hybrid DFT (HSE06) run on PdRuSi (P4/nmm, no. 129) (remark: doubtful: it includes the strain energy of another functional's geometry) finished: E_f = -0.45 eV/atom
DFT (r2SCAN) run on CaP4Sr (C2, no. 5), at 2 GPa (remark: doubtful: the k-mesh, or the interpolation on it, may be too coarse) finished: average DOS within approximately ±0.2 eV of the Fermi level = 0.237 states/eV per atom
hybrid DFT (HSE06) run on Ag3AsS4 (Pmn21), at 0.5 GPa finished: maximum distance from As to its first-shell neighbors = 2.186 Å, relative volume change = -1.014 %
DFT (r2SCAN) run on CsCl-type CoSi (Pm-3m), -1.5% biaxial strain in the (001) plane (remark: doubtful) finished: elastic strain energy = 5.215 meV/atom, ⟨σ_∥⟩ (tension positive) = -3.803 GPa
DFT (r2SCAN) run on CCo2MgRu (P4/mmm, no. 123), -1.5% biaxial strain in the (001) plane finished: net spin moment = 0.40 Bohr magnetons per atom
DFT-PBEsol run on Cs4AsI (Imma) finished: V/N = 55.5 A^3/atom
vdW-DF-cx+U run on CLu2 (R-3m, no. 166), on the lattice of Y2C finished: average DOS within approximately ±0.2 eV of the Fermi level = 0.749 states/eV per atom, average Fermi velocity = 2.289 10⁵ m/s
DFT-PBEsol run on BaNiO2 (Cmcm, no. 63), +0.8% biaxial strain in the (100) plane finished: V/N = 15.4 A^3/atom; vs experiment: unstrained BaNiO2 (Cmcm): volume 15.66 Å³/atom (diffraction)
TM run on GeMg2SiSr2 (Ima2, no. 46) (remark: doubtful: it includes the strain energy of another functional's geometry) finished: E_f = -0.51 eV/atom
MACE-MPA-0 (machine-learned potential) run on AuCu I, -1.5% biaxial strain in the (100) plane finished: elastic strain energy = 1.957 meV/atom, ⟨σ_∥⟩ (tension positive) = -1.303 GPa
DFT (r2SCAN) run on AlCuSe2 (Pmn2_1, no. 31) finished: V/N = 21.8 A^3/atom; vs experiment: AlCuSe2 (I-42d): volume 21.54 Å³/atom (diffraction)
PET-OMat-S (machine-learned potential) run on Al5Co2Ni2Rh (Amm2, no. 38), -0.5% biaxial strain in the (010) plane finished: elastic strain energy = 0.670 meV/atom, ⟨σ_∥⟩ (tension positive) = -1.773 GPa
SevenNet-0 (machine-learned potential) run on Fe7Pt9 (I4/mmm, no. 139) (remark: not the ground state) finished: bulk modulus B_0 = 196 GPa
DFT-PBEsol run on Au2CaSn7 (I4/mmm, no. 139), +2.25% uniaxial strain along [001], other dimensions held finished: calculated band gap E_g = 0.00 eV
PET-OMat-S (machine-learned potential) run on Ca2HfIr4Nb3 (C222, no. 21), at 2 GPa finished: V/N = 21.0 A^3/atom
MS-PBEl run on Te2Zr3 (I4/mmm, no. 139), -3% biaxial strain in the (001) plane finished: average DOS within approximately ±0.2 eV of the Fermi level = 0.536 states/eV per atom
SevenNet-l3i5 (machine-learned potential) run on Pd8Zr (I4/mmm, no. 139) finished: wavenumber of the lowest-lying optical phonon at the Brillouin zone centre (negative if imaginary) = 104.0 cm^-1
DFT (r2SCAN) run on Ni3Rh2 (Immm, no. 71), +1.5% biaxial strain in the (001) plane (remark: doubtful) finished: maximum spin magnetic moment on a single atom = 0.931 μ_B
mBEEF run on Al4CuTi2 (R-3m, no. 166) finished: average DOS within approximately ±0.2 eV of the Fermi level = 0.627 states/eV per atom
DFT-PBEsol run on Pb8S5Se3 (C2/m, no. 12), C2/m order with 38% unlike pairs finished: V/N = 26.7 A^3/atom
WC run on TiMnPt2 (P4/mmm), on the lattice of ZrMnPt2 finished: average DOS within approximately ±0.2 eV of the Fermi level = 0.695 states/eV per atom, average Fermi velocity = 3.261 10⁵ m/s, spin polarization around the Fermi energy = -76.42 %, maximum spin magnetic moment on a single atom = 3.148 μ_B, MAE per atom (> 0 for easy axis) = 0.484 meV/atom, magnetocrystalline anisotropy energy per unit volume (positive values favor an easy axis) = 4.973 MJ/m³
r2SCAN+D3(BJ) run on MoS5SeTa2 (Cm, no. 8), +3% shear strain between [100] and [010] finished: mean nearest-neighbour distance = 2.439 Å, shortest center-to-vertex distance in the Ta coordination polyhedron = 2.433 Å, maximum distance from Ta to its first-shell neighbors = 2.598 Å
DFT (r2SCAN) run on AlBi4Ga7P4 (R3m, no. 160) finished: average DOS within approximately ±0.4 eV of the Fermi level = 0.107 states/eV per atom
PBEsol+DMFT run on MoWS4 (P-6m2) finished: highest long-lived on-site d-electron moment in the paramagnetic (PM) phase = 0.066 μ_B, maximum instantaneous local moment of a d shell = 1.728 μ_B